First-principles data

orthorhombic Al3SbTe3 (space group Pmm2, No. 25) (temperature: 300) was studied in Boltzmann equation in r²SCAN+rVV10, where its average κL at 300 K (BTE, r2SCAN) equals 6.93 W/(m K), its smallest principal value of the lattice thermal conductivity tensor at 300 K from r²SCAN with van der Waals interactions equals 4.70 W/(m K), its κL,max/κL,min (r2SCAN+vdW, 300 K) equals 2.3, its mean phonon Γ/ω (r2SCAN+vdW, 300 K) equals 0.6 % and its ratio of coherence conductivity κc to total lattice thermal conductivity κL at 300 K (BTE with the r2SCAN functional) equals 1.00 %.
CoAl(BO3)2 (space group P2/c) (temperature: 300, grain: 20) was studied in Boltzmann equation in r²SCAN, where its average κL at 300 K (BTE, r2SCAN) equals 42.96 W/(m K), its minimum principal component of κph(300 K) from the BTE at the r²SCAN level equals 39.04 W/(m K), its anisotropy factor κ_lat(max)/κ_lat(min) at T = 300 K from the BTE with the r2SCAN meta-GGA equals 1.19, its average relative linewidth ⟨Γ/ω⟩ at 300 K from the r2SCAN phonon Boltzmann equation equals 0.49 %, its ratio of coherence conductivity κc to total lattice thermal conductivity κL at 300 K (BTE with the r2SCAN functional) equals 1.11 % and its r²SCAN κl,avg at T = 300 K and grain size d = 20 nm equals 12.2 W/(m K).
Within Boltzmann equation in r²SCAN, orthorhombic TlAgZn2As2Se6 (space group I222, No. 23) (temperature: 300) is found to have an average κL at 300 K (BTE, r2SCAN) of 0.32 W/(m K), a minimum principal component of κph(300 K) from the BTE at the r²SCAN level of 0.28 W/(m K), an anisotropy factor κ_lat(max)/κ_lat(min) at T = 300 K from the BTE with the r2SCAN meta-GGA of 1.26, a mean relative phonon linewidth at 300 K (r2SCAN) of 6.9 % and a relative coherence contribution to the lattice thermal conductivity at 300 K (r2SCAN) of 58 %.
monoclinic Sn2TeSe (space group P2_1/m, No. 11) (temperature: 300) was studied in Boltzmann equation in r²SCAN+rVV10, where its average κL at 300 K (BTE, r2SCAN) equals 1.16 W/(m K), its minimum principal component of κph(300 K) from the BTE at the r²SCAN level equals 0.52 W/(m K), its anisotropy factor κ_lat(max)/κ_lat(min) at T = 300 K from the BTE with the r2SCAN meta-GGA equals 3.77, its average relative linewidth ⟨Γ/ω⟩ at 300 K from the r2SCAN phonon Boltzmann equation equals 2.20 % and its ratio of coherence conductivity κc to total lattice thermal conductivity κL at 300 K (BTE with the r2SCAN functional) equals 7.70 %.
CsRb2Ag2GaS4 (space group P21/c) (temperature: 300) was studied in Boltzmann equation in r²SCAN+rVV10, where its average κL at 300 K (BTE, r2SCAN) equals 0.28 W/(m K), its minimum principal component of κph(300 K) from the BTE at the r²SCAN level equals 0.21 W/(m K), its anisotropy factor κ_lat(max)/κ_lat(min) at T = 300 K from the BTE with the r2SCAN meta-GGA equals 1.47, its mean phonon Γ/ω (r2SCAN+vdW, 300 K) equals 7.2 % and its off-diagonal share of the phonon thermal conductivity at 300 K (r2SCAN including dispersion interactions) equals 61 %.
3R delafossite YCuO2 (temperature: 300) was studied in Boltzmann equation in r²SCAN, where its average κL at 300 K (BTE, r2SCAN) equals 20.18 W/(m K), its minimum principal component of κph(300 K) from the BTE at the r²SCAN level equals 18.50 W/(m K), its anisotropy factor κ_lat(max)/κ_lat(min) at T = 300 K from the BTE with the r2SCAN meta-GGA equals 1.27, its average relative linewidth ⟨Γ/ω⟩ at 300 K from the r2SCAN phonon Boltzmann equation equals 1.78 % and its ratio of coherence conductivity κc to total lattice thermal conductivity κL at 300 K (BTE with the r2SCAN functional) equals 0.50 %.
rhombohedral Ca2Pt3O8 (space group R-3m, No. 166) (temperature: 300) was studied in Boltzmann equation in r²SCAN, where its average κL at 300 K (BTE, r2SCAN) equals 26.84 W/(m K), its r2SCAN phonon thermal conductivity κph in the direction of poorest heat conduction at 300 K equals 16.1 W/(m K), its anisotropy factor κ_lat(max)/κ_lat(min) at T = 300 K from the BTE with the r2SCAN meta-GGA equals 2.01, its average relative linewidth ⟨Γ/ω⟩ at 300 K from the r2SCAN phonon Boltzmann equation equals 0.66 % and its ratio of coherence conductivity κc to total lattice thermal conductivity κL at 300 K (BTE with the r2SCAN functional) equals 0.81 %.
Within Boltzmann equation in r²SCAN, spinel MgIn2O4 (space group Fd-3m) (temperature: 300) is found to have an average κL at 300 K (BTE, r2SCAN) of 24.69 W/(m K), a r2SCAN phonon thermal conductivity κph in the direction of poorest heat conduction at 300 K of 24.7 W/(m K), an anisotropy factor κ_lat(max)/κ_lat(min) at T = 300 K from the BTE with the r2SCAN meta-GGA of 1.00, an average relative linewidth ⟨Γ/ω⟩ at 300 K from the r2SCAN phonon Boltzmann equation of 1.24 % and a ratio of coherence conductivity κc to total lattice thermal conductivity κL at 300 K (BTE with the r2SCAN functional) of 2.17 %.
orthorhombic ZnIn2SnN4 (space group Pmn2_1, No. 31) (temperature: 300, grain: 20) was studied in Boltzmann equation in r²SCAN+rVV10, where its average κL at 300 K (BTE, r2SCAN) equals 47.34 W/(m K), its minimum principal component of κph(300 K) from the BTE at the r²SCAN level equals 46.15 W/(m K), its anisotropy factor κ_lat(max)/κ_lat(min) at T = 300 K from the BTE with the r2SCAN meta-GGA equals 1.07, its average relative linewidth ⟨Γ/ω⟩ at 300 K from the r2SCAN phonon Boltzmann equation equals 0.36 %, its ratio of coherence conductivity κc to total lattice thermal conductivity κL at 300 K (BTE with the r2SCAN functional) equals 0.28 % and its mean phonon thermal conductivity κph at 300 K and 20 nm grain size calculated using r2SCAN with van der Waals corrections equals 7.6 W/(m K).
Within Boltzmann equation in r²SCAN+rVV10, tetragonal CuZnAuSiTe4 (space group I-4, No. 82) (temperature: 300) is found to have an average κL at 300 K (BTE, r2SCAN) of 1.07 W/(m K), a minimum principal component of κph(300 K) from the BTE at the r²SCAN level of 0.80 W/(m K), an anisotropy factor κ_lat(max)/κ_lat(min) at T = 300 K from the BTE with the r2SCAN meta-GGA of 1.51, an average relative linewidth ⟨Γ/ω⟩ at 300 K from the r2SCAN phonon Boltzmann equation of 3.89 % and a ratio of coherence conductivity κc to total lattice thermal conductivity κL at 300 K (BTE with the r2SCAN functional) of 8.05 %.
CaCoN (space group P42/mmc) (temperature: 300) was studied in Boltzmann equation in r²SCAN (remark: without scattering by spins), where its average κL at 300 K (BTE, r2SCAN) equals 21.95 W/(m K), its r2SCAN phonon thermal conductivity κph in the direction of poorest heat conduction at 300 K equals 7.50 W/(m K) and its r2SCAN anisotropy ratio (max/min) of the lattice thermal conductivity κL at 300 K equals 3.9.
Ru2HfSi (space group Fm-3m) (temperature: 300) was studied in Boltzmann equation in r²SCAN, where its average κL at 300 K (BTE, r2SCAN) equals 16.18 W/(m K), its minimum principal component of κph(300 K) from the BTE at the r²SCAN level equals 16.18 W/(m K), its anisotropy factor κ_lat(max)/κ_lat(min) at T = 300 K from the BTE with the r2SCAN meta-GGA equals 1.00, its average relative linewidth ⟨Γ/ω⟩ at 300 K from the r2SCAN phonon Boltzmann equation equals 0.60 % and its ratio of coherence conductivity κc to total lattice thermal conductivity κL at 300 K (BTE with the r2SCAN functional) equals 1.00 %.
Within Boltzmann equation in r²SCAN, La2Be2SiO7 (space group P-421m) (temperature: 300) is found to have an average κL at 300 K (BTE, r2SCAN) of 7.48 W/(m K), a r2SCAN phonon thermal conductivity κph in the direction of poorest heat conduction at 300 K of 7.20 W/(m K), an anisotropy factor κ_lat(max)/κ_lat(min) at T = 300 K from the BTE with the r2SCAN meta-GGA of 1.11, an average relative linewidth ⟨Γ/ω⟩ at 300 K from the r2SCAN phonon Boltzmann equation of 1.98 % and a ratio of coherence conductivity κc to total lattice thermal conductivity κL at 300 K (BTE with the r2SCAN functional) of 7.37 %.
rhombohedral Co3AlO6 (space group R3, No. 146) (temperature: 300, grain: 20) was studied in Boltzmann equation in r²SCAN, where its average κL at 300 K (BTE, r2SCAN) equals 61.92 W/(m K), its minimum principal component of κph(300 K) from the BTE at the r²SCAN level equals 59.45 W/(m K), its anisotropy factor κ_lat(max)/κ_lat(min) at T = 300 K from the BTE with the r2SCAN meta-GGA equals 1.12, its average relative linewidth ⟨Γ/ω⟩ at 300 K from the r2SCAN phonon Boltzmann equation equals 0.34 %, its ratio of coherence conductivity κc to total lattice thermal conductivity κL at 300 K (BTE with the r2SCAN functional) equals 0.21 % and its r²SCAN κl,avg at T = 300 K and grain size d = 20 nm equals 12.1 W/(m K).
Within Boltzmann equation in r²SCAN+rVV10, rhombohedral NaAgIn2Se4 (space group R-3m, No. 166) (temperature: 300) is found to have an average κL at 300 K (BTE, r2SCAN) of 1.09 W/(m K), a minimum principal component of κph(300 K) from the BTE at the r²SCAN level of 0.64 W/(m K), an anisotropy factor κ_lat(max)/κ_lat(min) at T = 300 K from the BTE with the r2SCAN meta-GGA of 2.06, an average relative linewidth ⟨Γ/ω⟩ at 300 K from the r2SCAN phonon Boltzmann equation of 6.03 % and a ratio of coherence conductivity κc to total lattice thermal conductivity κL at 300 K (BTE with the r2SCAN functional) of 28.98 %.
Within Boltzmann equation in r²SCAN, MgO2 (space group Pbca) (temperature: 300) is found to have an average κL at 300 K (BTE, r2SCAN) of 31.85 W/(m K), a r2SCAN phonon thermal conductivity κph in the direction of poorest heat conduction at 300 K of 31.2 W/(m K), an anisotropy factor κ_lat(max)/κ_lat(min) at T = 300 K from the BTE with the r2SCAN meta-GGA of 1.04, an average relative linewidth ⟨Γ/ω⟩ at 300 K from the r2SCAN phonon Boltzmann equation of 0.88 % and a ratio of coherence conductivity κc to total lattice thermal conductivity κL at 300 K (BTE with the r2SCAN functional) of 3.31 %.
Within Boltzmann equation in r²SCAN, orthorhombic Hf2ZrO6 (space group Imma, No. 74) (temperature: 300) is found to have an average κL at 300 K (BTE, r2SCAN) of 12.00 W/(m K), a r2SCAN phonon thermal conductivity κph in the direction of poorest heat conduction at 300 K of 5.58 W/(m K), a r2SCAN anisotropy ratio (max/min) of the lattice thermal conductivity κL at 300 K of 2.8, a mean relative phonon linewidth at 300 K (r2SCAN) of 1.7 % and a ratio of coherence conductivity κc to total lattice thermal conductivity κL at 300 K (BTE with the r2SCAN functional) of 3.95 %.
tetragonal ZnGa2GeN4 (space group I-42m, No. 121) (temperature: 300, grain: 20) was studied in Boltzmann equation in r²SCAN, where its average κL at 300 K (BTE, r2SCAN) equals 88.67 W/(m K), its minimum principal component of κph(300 K) from the BTE at the r²SCAN level equals 87.01 W/(m K), its anisotropy factor κ_lat(max)/κ_lat(min) at T = 300 K from the BTE with the r2SCAN meta-GGA equals 1.06, its average relative linewidth ⟨Γ/ω⟩ at 300 K from the r2SCAN phonon Boltzmann equation equals 0.39 %, its ratio of coherence conductivity κc to total lattice thermal conductivity κL at 300 K (BTE with the r2SCAN functional) equals 0.20 % and its r²SCAN κl,avg at T = 300 K and grain size d = 20 nm equals 11.1 W/(m K).
Experimentally, GeO2 (P42/mnm) has a thermal conductivity of 52.9 W/(m K) (film, 1100 nm, along c, 300 K, time-domain thermoreflectance). tetragonal GeO2 (space group I4_1/amd, No. 141) (temperature: 300, grain: 20) was studied in Boltzmann equation in r²SCAN, where its average κL at 300 K (BTE, r2SCAN) equals 36.60 W/(m K), its minimum principal component of κph(300 K) from the BTE at the r²SCAN level equals 33.11 W/(m K), its anisotropy factor κ_lat(max)/κ_lat(min) at T = 300 K from the BTE with the r2SCAN meta-GGA equals 1.16, its average relative linewidth ⟨Γ/ω⟩ at 300 K from the r2SCAN phonon Boltzmann equation equals 1.17 %, its ratio of coherence conductivity κc to total lattice thermal conductivity κL at 300 K (BTE with the r2SCAN functional) equals 0.90 % and its r²SCAN κl,avg at T = 300 K and grain size d = 20 nm equals 10.3 W/(m K).
Within Boltzmann equation in r²SCAN, monoclinic Al2SnO5 (space group Cm, No. 8) (temperature: 300, grain: 1) is found to have an average κL at 300 K (BTE, r2SCAN) of 23.64 W/(m K), a minimum principal component of κph(300 K) from the BTE at the r²SCAN level of 11.96 W/(m K), an anisotropy factor κ_lat(max)/κ_lat(min) at T = 300 K from the BTE with the r2SCAN meta-GGA of 3.24, an average relative linewidth ⟨Γ/ω⟩ at 300 K from the r2SCAN phonon Boltzmann equation of 0.97 %, a ratio of coherence conductivity κc to total lattice thermal conductivity κL at 300 K (BTE with the r2SCAN functional) of 0.94 % and an orientationally averaged lattice thermal conductivity κ_lat for 1 nm grains at 300 K from the Boltzmann transport equation with r2SCAN of 1.60 W/(m K).
orthorhombic Y3AlTe4Se2 (space group Cmc2_1, No. 36) (temperature: 300) was studied in Boltzmann equation in r²SCAN+rVV10, where its average κL at 300 K (BTE, r2SCAN) equals 2.30 W/(m K), its minimum principal component of κph(300 K) from the BTE at the r²SCAN level equals 1.80 W/(m K), its anisotropy factor κ_lat(max)/κ_lat(min) at T = 300 K from the BTE with the r2SCAN meta-GGA equals 1.49, its average relative linewidth ⟨Γ/ω⟩ at 300 K from the r2SCAN phonon Boltzmann equation equals 1.30 % and its ratio of coherence conductivity κc to total lattice thermal conductivity κL at 300 K (BTE with the r2SCAN functional) equals 7.19 %.
Within Boltzmann equation in r²SCAN, orthorhombic Ge24Se5 (space group Imm2, No. 44) (temperature: 300) (remark: without scattering by electrons; metallic, and in good metals electrons carry most of the heat; the lattice part leaves out scattering by electrons, so may be too high) is found to have an average κL at 300 K (BTE, r2SCAN) of 4.05 W/(m K).
MgZnO2 (space group R-3m) (temperature: 300, grain: 20) was studied in Boltzmann equation in r²SCAN, where its average κL at 300 K (BTE, r2SCAN) equals 11.52 W/(m K), its minimum principal component of κph(300 K) from the BTE at the r²SCAN level equals 9.97 W/(m K), its anisotropy factor κ_lat(max)/κ_lat(min) at T = 300 K from the BTE with the r2SCAN meta-GGA equals 1.23, its average relative linewidth ⟨Γ/ω⟩ at 300 K from the r2SCAN phonon Boltzmann equation equals 2.80 %, its ratio of coherence conductivity κc to total lattice thermal conductivity κL at 300 K (BTE with the r2SCAN functional) equals 4.00 % and its phonon thermal conductivity for 20 nm grains at 300 K calculated with r2SCAN equals 6.00 W/(m K).
Within Boltzmann equation in r²SCAN+rVV10, CsBi (space group P21/c) (temperature: 300) is found to have an average κL at 300 K (BTE, r2SCAN) of 0.28 W/(m K), a minimum principal component of κph(300 K) from the BTE at the r²SCAN level of 0.21 W/(m K), an anisotropy factor κ_lat(max)/κ_lat(min) at T = 300 K from the BTE with the r2SCAN meta-GGA of 1.75, a mean phonon Γ/ω (r2SCAN+vdW, 300 K) of 4.1 % and an off-diagonal share of the phonon thermal conductivity at 300 K (r2SCAN including dispersion interactions) of 30 %.